We ran DFT (PBEsol) on P substituting for As (4-fold site) in InGaNAs in P3m1 (1 in 8) and found that its a is 3.742 Å, its c is 12.38 Å, its average bond length at the dopant site (4 nearest neighbors) is 2.427 Å and its ΔV/V (per-atom volumes) is -0.763 %.

We ran DFT (PBE) on the In_Ge defect (site 6 of 8) in Ge2Si in P3m1, no. 156 (3.12% In doping) and found that its a is 4.018 Å, its c is 19.64 Å, its average bond length at the dopant site (4 nearest neighbors) is 2.561 Å and its ΔV/V (per-atom volumes) is 0.973 %.

When GaAlO3 in Cm, no. 8 is calculated with DFT (PBEsol), the a is 12.07 Å, the unit-cell parameter b is 2.983 Å and the c is 5.722 Å.

We ran DFT (PBEsol) on the Cu_Co defect (site 1 of 4) in MnCo7 in R-3m, no. 166 (1 in every 28 substituted) and found that its a is 3.936 Å, its c is 19.33 Å, its average bond length at the dopant site (8 nearest neighbors) is 2.434 Å and its ΔV/V (per-atom volumes) is 0.195 %.

When the Sb_Ta defect in θ-TaN (1 in every 18 substituted) is calculated with DFT (PBEsol), the a is 2.933 Å, the c is 2.896 Å, the average bond length at the dopant site (6 nearest neighbors) is 2.372 Å and the ΔV/V (per-atom volumes) is 1.274 %.

We ran DFT (PBEsol) on ordered Mg0.5Zn0.5O in P-3m1, no. 164 and found that its a is 3.001 Å and its c is 14.69 Å.

When the Si_Ga defect (site 5 of 8) in ordered GaSe0.625S0.375 in P3m1, no. 156 (12.5% Si doping) is calculated with PBE+D3(BJ), the a is 3.704 Å, the c is 31.06 Å, the average bond length at the dopant site (4 nearest neighbors) is 2.398 Å and the ΔV/V (per-atom volumes) is -0.971 %.

We ran DFT (PBE) on the O_N defect (site 4 of 4) in alpha-Si3N4 (1 in every 16 substituted) and found that its a is 7.840 Å, its c is 5.673 Å, its average bond length at the dopant site (3 nearest neighbors) is 1.818 Å and its ΔV/V (per-atom volumes) is 1.027 %.

When K3ZnH5 in I4/mcm, no. 140 is calculated with DFT (PBEsol), the a is 7.347 Å and the c is 10.99 Å. Measurements on it find a = 7.582, c = 11.167 Å (diffraction).

When ordered SnS0.5SeTe0.5 in P3m1, no. 156 is calculated with PBE+D3(BJ), the a is 3.854 Å and the c is 11.99 Å.

We ran DFT (PBEsol) on the As_Se defect in spinel CuRh2Se4 (3.12% As doping) and found that its a is 10.21 Å, its average bond length at the dopant site (4 nearest neighbors) is 2.395 Å and its ΔV/V (per-atom volumes) is -0.454 %.

We ran DFT (PBE) on the Zr_Ti defect (site 3 of 3) in TiCu in Amm2, no. 38 (16.7% Zr doping) and found that its a is 4.479 Å, its unit-cell parameter b is 2.800 Å, its c is 14.49 Å, its average bond length at the dopant site (12 nearest neighbors) is 2.837 Å and its ΔV/V (per-atom volumes) is 3.615 %.